First-principles data

compound  space group  case  theory  remark  result  experiment
hafnium zirconate  I41/a  -  HSE06  -  theoretical largest Eg near the Fermi energy 5.973 eV; theoretical ε(lowest unoccupied) − ε(highest occupied) 5.973 eV  -
CaCl2-type titanium(IV) oxide  Pnnm  N_O, biaxial ε∥ = -1.5% on (100), doping level 1/32  HSEsol  doubtful  theoretical largest Eg near the Fermi energy 2.316 eV  undoped TiO2 (phase not stated): band gap = 3.2 eV (bulk)
Mg2GeSiN4  Pc  -  PBEsol  -  lattice parameter a 5.097 angstrom; lattice parameter b 5.400 angstrom; lattice constant c 8.294 angstrom  -
2H-stannic sulfide  -  free-standing 2D crystal, 3-layer  HSEsol  -  theoretical energy band gap 2.19 eV  SnS2 (P-3m1): band gap = 2.27 eV (monolayer)
vacancy-ordered double perovskite cesium chlorostannate  -  -  LDA  -  theoretical energy band gap 2.41 eV  optical gap = 4.66 eV (diffuse reflectance)
Cd3HgSTeSe2  Cm  -  revPBE  -  theoretical energy band gap 0.29 eV  -
ZrNbCN  R3m  v_Nb (q = 0), 28 atoms per supercell, pure elements as reference  r²SCAN  -  formation energy 3.43 eV  -
PtNiCuAl3  P4mm  -  LDA  doubtful: it includes the strain energy of another functional's geometry  formation enthalpy -0.63 eV atom⁻¹  -
MgZnO2  P3m1  Ga substituting for Zn (site 3 of 3), 16.7% Ga  HSEsol  doubtful  cell spin magnetic moment 0.212 μB; maximum spin magnetic moment on a single atom 0.081 μB  -
stishovite (SiO2)  P42/mnm  neutral O vacancy, under +1.2% of biaxial strain in the (001) plane, 24-atom cell  PBE  -  average outward breathing displacement of the defect's nearest neighbours -0.030 angstrom; largest host-atom relaxation distance 0.087 angstrom  -
germanium disulphide(10-10) surface  P3221  t_film = 11.5 Å  r²SCAN  doubtful: it includes the strain energy of another functional's geometry  surface energy per unit area -0.01 J m-2  -
TiSiGe(110) surface  F222  t_film = 6.3 Å  PBEsol  -  D(E) averaged from about 0.2 eV below to about 0.2 eV above EF 0.505 states/eV per atom  -
TaPbSe2(11-20) surface  P-6m2  t_film = 3.5 Å  PBEsol  doubtful  D(E) averaged from about 0.2 eV below to about 0.2 eV above EF 0.576 states/eV per atom  -
Cs2PdF6(110) surface  Fm-3m  t_film = 12.6 Å  PBEsol  -  E_vac − E_VBM 7.12 eV  -
TiTaSi4  C2  -  PBEsol  -  lattice parameter a 3.529 angstrom; lattice parameter b 13.59 angstrom; lattice constant c 3.571 angstrom  -
diamond cubic Si  Fd-3m  (110) surface, 11.5 Å film, hydrogen-capped  WC  -  E_vac − E_VBM 4.65 eV  -
BaSrHfTiO6  Cm  -  PBE  -  mean bond length at the Ti site for 6-fold coordination 1.990 angstrom; mean bond length at the Hf site for 6-fold coordination 2.094 angstrom  -
PtPb4  Ccce  (001) surface, 13.3 Å film  PBEsol  doubtful  D(E) averaged from about 0.2 eV below to about 0.2 eV above EF 0.515 states/eV per atom  -
NaTaN2(11-20) surface  R-3m  t_film = 4.7 Å  HSE06@PBE  -  theoretical Eg (direct) 1.727 eV  -
Ge3Si11  Cm  neutral Si vacancy (site 9 of 11), 56-atom cell, Ge-rich  r²SCAN  -  formation energy 3.70 eV  -
delta-zinc(II) chloride  -  -  PBE0@PBE  -  theoretical Eg (direct) 6.414 eV  -
CuSn4AuBi4  C2  (100) surface, 9.9 Å film  PBE  -  workfunction 3.81 eV  -
Ga2Al2SiO8(001) surface  C2/m  t_film = 14.9 Å  PBEsol  -  theoretical energy band gap 1.75 eV  -
MgAg2  -  (001) slab, film thickness ca. 10 Å, {0001} surface in the underlying hexagonal setting  PBE+D3  -  D(E) averaged from about 0.2 eV below to about 0.2 eV above EF 0.313 states/eV per atom  -